Calculations on PdPt2S6 (space group P-1, #2) with HSE06+D3 yield a theoretical least direct gap of 2.11 eV, a density of 6.97 g/cm³ and an energy above competing phases of 37 meV/atom. With HSE06, we obtain for Cs2Au2Se3 (space group C2/c, #15) a theoretical least direct gap of 2.14 eV. With HSE06, we obtain for CdIn2Se4 (space group I-42m, #121) a theoretical least direct gap of 1.66 eV. As measured, CdIn2Se4 (β) has a smallest direct gap of 1.49 eV (300 K, unpolarized, absorption). Calculations on Rb2Na9LiO6 (space group Pm, #6) with HSE06 yield a theoretical least direct gap of 3.19 eV. With HSE06, we obtain for CsNa2BP2 (space group I4/mmm, #139) a theoretical least direct gap of 2.82 eV. Calculations on RbMnCl3 (space group Pnma, #62) with r²SCAN+U+rVV10 yield a theoretical least direct gap of 4.83 eV. Calculations on Mg3InGaO6 (space group R3m, #160) with HSE06 yield a theoretical least direct gap of 3.89 eV. With r²SCAN+rVV10, we obtain for Rb2TlBiS3 (space group P-1, #2) a theoretical least direct gap of 2.14 eV. Calculations on AgBiI4 (space group Imma, #74) with HSE06 yield a theoretical least direct gap of 2.14 eV. When AgBiI4 (alloy, Fd-3m) is measured, the smallest direct gap is 1.8 eV (film, UV-vis absorption). With HSE06, we obtain for CsYb2I5 (space group I4/mcm) a theoretical least direct gap of 3.21 eV. With HSEsol, we obtain for CsRbAgBr3 (space group Cmcm) a theoretical least direct gap of 3.89 eV, a density of 4.46 g/cm³ and an energy above competing phases of 17 meV/atom. Calculations on defect chalcopyrite ZnGa2S4 with HSE06 yield a theoretical least direct gap of 3.60 eV. With HSE06, we obtain for Ca3VN3 (space group P63/m, #176) a theoretical least direct gap of 2.05 eV. With HSE06, we obtain for Li2SrCaP2 (space group P-3m1, #164) a theoretical least direct gap of 2.23 eV. Calculations on CaHfN2 (space group I41/amd, #141) with HSE06 yield a theoretical least direct gap of 1.08 eV, a density of 7.95 g/cm³ and an energy above competing phases of 117 meV/atom. Calculations on Ba2AcBiO6 (space group P21/c, #14) with HSE06 yield a theoretical least direct gap of 3.85 eV. With HSE06, we obtain for ilmenite-type ZnSnO3 (space group R-3, #148) a theoretical least direct gap of 3.44 eV. Experimentally, it has a band gap of 3.7 eV (powder, optical absorption). Calculations on KBa2CuO2Cl3 (space group P4/mmm, #123) with r2SCAN yield a theoretical least direct gap of 1.08 eV. Calculations on WSb2O6 (space group Pc, #7) with HSE06 yield a theoretical least direct gap of 3.04 eV, a theoretical band gap with spin-orbit coupling of 2.92 eV, a density of 6.68 g/cm³ and an energy above competing phases of -4 meV/atom. Experiment gives WSb2O6 (tungstibite, P21212) a density of 6.9 g/cm³ (single crystal). Experiment gives WSb2O6 (P-1) a band gap of 2.38 eV (nanostructure, UV-vis absorption edge of a suspension). Calculations on TiSiO4 (space group I-4, #82) with HSE06 yield a theoretical least direct gap of 6.12 eV. Calculations on Na6Ba10W5O28 (space group I-4, #82) with HSE06 yield a theoretical least direct gap of 4.04 eV, a density of 6.40 g/cm³ and an energy above competing phases of 39 meV/atom. With HSE06+D3, we obtain for LaBiS3 (space group Pnma, #62) a theoretical least direct gap of 1.86 eV. Calculations on RbBiW2O8 (space group P-3m1, #164) with HSE06 yield a theoretical least direct gap of 5.24 eV, a density of 5.14 g/cm³ and an energy above competing phases of 12 meV/atom. Calculations on CsCrCl3 (space group Cmcm, #63) with HSE06 yield a theoretical least direct gap of 3.10 eV and a density of 3.25 g/cm³. With r2SCAN, we obtain for Tl2CoI4 (space group P21) a theoretical least direct gap of 1.75 eV. Calculations on Bi2HfO4F2 (space group I4/mmm, #139) with HSE06 yield a theoretical least direct gap of 4.56 eV. Calculations on KLuHgF6 (space group P-6, #174) with HSE06 yield a theoretical least direct gap of 5.48 eV. Calculations on Ba3Ga2Al2O9 (space group C2, #5) with r2SCAN yield a theoretical least direct gap of 3.68 eV. With HSE06, we obtain for Na4FeOF4 (space group I4/mmm) a theoretical least direct gap of 3.08 eV. Calculations on TiTa2O6 (space group C2/m) with r²SCAN+U yield a theoretical least direct gap of 0.28 eV. With HSE06, we obtain for RbAu2NbTe4 (space group P2, #3) a theoretical least direct gap of 1.67 eV, a density of 5.98 g/cm³ and an energy above competing phases of 1 meV/atom. With r²SCAN+U+rVV10, we obtain for Mn(BF4)F2 (space group P21) a theoretical least direct gap of 1.22 eV.